| compound | symmetry | observed | functional | result |
|---|---|---|---|---|
| monoclinic AgNiY3 | C2/m | - | r²SCAN | Curie temperature 25 K; magnetic transition temperature from mean-field theory (MFT) 41 K; ΘCW 41 K; magnon bandwidth 164 meV |
| orthorhombic VYS3 | Pnma | - | r²SCAN | Curie temperature 149 K; magnetic transition temperature from mean-field theory (MFT) 194 K; ΘCW 194 K; magnon bandwidth 82 meV; spin-wave stiffness 214 meV Å²; exchange stiffness constant Aex 1.8 pJ/m |
| tetragonal Fe3Hf5 | P4/mmm | - | r²SCAN | Curie temperature 612 K; magnetic transition temperature from mean-field theory (MFT) 758 K; ΘCW 751 K; magnon bandwidth 434 meV |
| tetragonal TiOF | P41212 | TiOF (rutile, P42/mnm): Curie-Weiss temperature -77 K | r2SCAN+U | Curie temperature 27 K; magnetic transition temperature from mean-field theory (MFT) 50 K; ΘCW 50 K; magnon bandwidth 63 meV; spin-wave stiffness 22 meV Å²; exchange stiffness constant Aex 0.25 pJ/m |
| monoclinic MnOF | C2 | - | r2SCAN+U | Curie temperature 135 K; magnetic transition temperature from mean-field theory (MFT) 196 K; ΘCW 193 K; magnon bandwidth 40 meV; spin-wave stiffness 41 meV Å²; exchange stiffness constant Aex 2.0 pJ/m |
| CaCr2O4 | Fd-3m | CaCr2O4 (Pmmn): Curie-Weiss temperature -564 K (from a Curie–Weiss fit, on a single crystal) | r2SCAN+U | Curie temperature 24 K; magnetic transition temperature from mean-field theory (MFT) 43 K; ΘCW 43 K; magnon bandwidth 12 meV; spin-wave stiffness 5.8 meV Å²; exchange stiffness constant Aex 0.17 pJ/m |
| cubic RuHfSr2O6 | Fm-3m | - | r²SCAN | Curie temperature 339 K; magnetic transition temperature from mean-field theory (MFT) 438 K; ΘCW 438 K; magnon bandwidth 161 meV |
| triclinic SnW3P6O24 | P1 | - | r2SCAN+U | Curie temperature 18 K; magnetic transition temperature from mean-field theory (MFT) 29 K; ΘCW 23 K; magnon bandwidth 24 meV; spin-wave stiffness 42 meV Å²; exchange stiffness constant Aex 0.14 pJ/m |
| monoclinic Mn3NiZn2O8 | C2/m | - | r2SCAN+U | Curie temperature 128 K; magnetic transition temperature from mean-field theory (MFT) 208 K; ΘCW 156 K; magnon bandwidth 49 meV; spin-wave stiffness 61 meV Å²; exchange stiffness constant Aex 1.5 pJ/m |
| cubic Cd4Ag3F12 | Im-3 | - | r²SCAN | Curie temperature 3.9 K; magnetic transition temperature from mean-field theory (MFT) 4.6 K; ΘCW 4.6 K; magnon bandwidth 9.6 meV |
| V(SO4)2 | P1 | - | r2SCAN+U | Curie temperature 18 K; magnetic transition temperature from mean-field theory (MFT) 30 K; ΘCW 30 K; magnon bandwidth 30 meV; spin-wave stiffness 50 meV Å²; exchange stiffness constant Aex 0.14 pJ/m |
| TiV4Ru5 | P4/mmm | - | r²SCAN | Curie temperature 373 K; magnetic transition temperature from mean-field theory (MFT) 475 K; ΘCW 455 K; magnon bandwidth 649 meV |